Formula, Symmetry, Case, experiment, Theory, Remark, Result
rock-salt BaS, Fm-3m, -, -, MACE-MPA-0 (machine-learned potential), -, Voigt–Reuss–Hill shear modulus 25.58 GPa; E_Hill 64.32 GPa; elastic tensor component C11 89.91 GPa; elastic tensor component C12 21.35 GPa; elastic tensor component C44 20.99 GPa; Poisson's ratio (Hill) 0.258
YCu, Cmcm, -, YCu (Pm-3m): Poisson's ratio 0.3 (from measured elastic constants), HSE06 hybrid DFT, -, density of states within about 0.2 eV of the Fermi energy 0.627 states/eV per atom; average Fermi velocity 3.821 10⁵ m/s; Voigt–Reuss–Hill shear modulus 22.47 GPa; E_Hill 60.46 GPa; Poisson's ratio (Hill) 0.345; aggregate compressional wave velocity V_P 4.069 km/s
ZnSnCl6, R-3, -, -, HSE06 hybrid DFT, -, volume 24 Å3/atom
Np2Rh2In, P4/mbm, -, -, rVV10, -, volume 22 Å3/atom
Hf2AuAs4, P-4m2, in the Hf2CuAs4 lattice, -, MVS, -, density of states within about 0.2 eV of the Fermi energy 0.154 states/eV per atom
SrPdCuZn, R3m, in the SrNiCuZn lattice, -, optB88-vdW, -, density of states within about 0.2 eV of the Fermi energy 0.377 states/eV per atom; average Fermi velocity 6.496 10⁵ m/s
MnPdN2, I-42d, -, -, GGA-PBEsol, -, heat of formation 0.0 eV atom⁻¹
InS, Pnnm, +3.38% shear strain between [010] and [100], -, TASK, -, median optical transition energy 5.569 eV
Ce2PdRh5B2, I4/mmm, -, -, GGA-PBEsol, -, density 10.35 g/cm³; mean nearest-neighbor separation 2.268 Å; unit-cell edge length a 5.936 Å; c-axis length 8.407 Å; average nearest-neighbor distance at the 2-coordinate Pd site 2.130 Å
Sr4TiCoO8, Cmmm, under 4 GPa, -, HSE06 hybrid DFT, -, maximum atom-resolved spin moment 1.010 μB
RuNi6Cu, P4/mmm, -, -, OFR2, -, theoretical E_gap 0.0 eV
TeP2O6F2, P-3, -, -, PBEsol+D3(BJ), -, effective mass of electrons 1.23 m_0
Rb2GeBr4, I4/mmm, on the lattice of Cs2GeBr4, -, r2SCAN meta-GGA, -, Voigt–Reuss–Hill shear modulus 7.38 GPa; E_Hill 18.17 GPa; elastic tensor component C11 34.79 GPa; elastic tensor component C12 3.20 GPa; elastic tensor component C13 3.74 GPa
LaAuO2, Pnnm, +1.5% isotropic strain within the (010) plane, -, HSE06 hybrid DFT, -, theoretical E_gap 3.5 eV
NbRuCu, I4mm, -, -, GGA-PBEsol, -, density of states within about 0.2 eV of the Fermi energy 0.727 states/eV per atom; average Fermi velocity 2.080 10⁵ m/s; Voigt–Reuss–Hill shear modulus 59.58 GPa; E_Hill 163.9 GPa; elastic tensor component C11 259.6 GPa; elastic tensor component C12 238.2 GPa
BeHgZn2Te2Se2, P1, -, -, MACE-MPA-0 (machine-learned potential), -, lowest q = 0 optical phonon frequency ν_opt (minus sign if imaginary) 41.95 cm⁻¹
Mo4Ag3, Fmmm, -, -, GGA-PBEsol, without LO-TO splitting, top zone-centre optical mode 227 cm⁻¹
Rb2LiMnH6, P-3m1, -, -, r2SCAN+rVV10, -, heat of formation -0.3 eV atom⁻¹
AlB2-type MoB2, -, uniaxial strain ∥ [1-100]: +0.5%, -, r2SCAN meta-GGA, -, "density of states within about 0.2 eV of the Fermi energy 0.476 states/eV per atom; average Fermi velocity 6.692 10⁵ m/s; strain energy E_s 0.307 meV per atom; σ (uniaxial, tension positive) 2.372 GPa"
VCr2InB4, Pmmm, -, -, DFT-LDA, -, theoretical E_gap 0.0 eV
Ta6W5Nb, Immm, -, -, HSE06 hybrid DFT, -, volume 17 Å3/atom
TiTaCo3Ir, R3m, -, -, mBEEF, -, density of states within about 0.2 eV of the Fermi energy 0.858 states/eV per atom; spin polarization near the Fermi level -23.38 %; maximum atom-resolved spin moment 1.340 μB
BaNiCl6, R-3m, under 4 GPa, -, WC, -, reflectance (589 nm) 25.32 %; index of refraction at 589 nm 1.468; extinction coefficient at 589 nm 1.331; index of refraction at 193 nm 2.261; extinction coefficient at 193 nm 0.359
Pt7In3, C2/m, -0.8% uniaxial strain along [010], -, SevenNet-0 (machine-learned potential), -, volume 17 Å3/atom